Computed values

Ti3TaNb3Mo [R3m] by r2SCAN+rVV10 -> mean atomic volume 17.1 Å³ per atom
K3Au3Sb2 [R-3m] by PBE -> mean atomic volume 31.8 Å³ per atom; vs experiment: volume = 29.83 Å³/atom (diffraction)
YPdBC [P4/nmm] by r2SCAN+rVV10 -> mean atomic volume 13.5 Å³ per atom
Na5Ni3O8 [C2/m, No. 12] by r2SCAN -> mean atomic volume 9.9 Å³ per atom
Rb5CuP2 [R-3m, No. 166] by r2SCAN+rVV10 -> mean atomic volume 31.8 Å³ per atom
NaCdCl3 [R-3, No. 148], nonmagnetic calculation by r2SCAN+rVV10 -> mean atomic volume 24.2 Å³ per atom
Bi4Ge3Te9 [R-3m, No. 166] by r2SCAN+rVV10 -> mean atomic volume 31.6 Å³ per atom
KSbF6 (potassium hexafluoroantimonate) [Cmcm, No. 63] by PBE -> mean atomic volume 27.5 Å³ per atom
Zr6CoBi2 [P-62m, No. 189] by r2SCAN -> mean atomic volume 22.1 Å³ per atom
YbCN3H3 [P6_3/m, No. 176] by PBE -> mean atomic volume 10.5 Å³ per atom; vs experiment: volume = 9.99 Å³/atom (293 K, diffraction)
WCS [Pmmn] by r2SCAN+rVV10 -> mean atomic volume 16.2 Å³ per atom
Zr2Fe11Si6 [R-3m, No. 166] by r2SCAN -> mean atomic volume 12.7 Å³ per atom